Calculated properties

DFT-PBEsol gives defect chalcopyrite HgAl2Se4 (-3% isotropic strain within the (110) plane) a volume of 24.4 Å³ per atom. Experimentally, unstrained HgAl2Se4 (I-4) has a volume of 24.99 Å³/atom (diffraction).